Calculations on Na2Fe5F12 in No. 2 with r²SCAN+U yield a mean atomic volume of 13 Å³/atom.

Calculations on TiTaNi in No. 70 with PBE yield a mean atomic volume of 15 Å³/atom.

When BeF2 (P6222) is measured, the volume is 12.43 Å³/atom (diffraction). Calculations on BeF2 in No. 119 with r2SCAN yield a mean atomic volume of 13 Å³/atom.

With r²SCAN+rVV10, we obtain for K4CuInTe4 in No. 23 a mean atomic volume of 36 Å³/atom.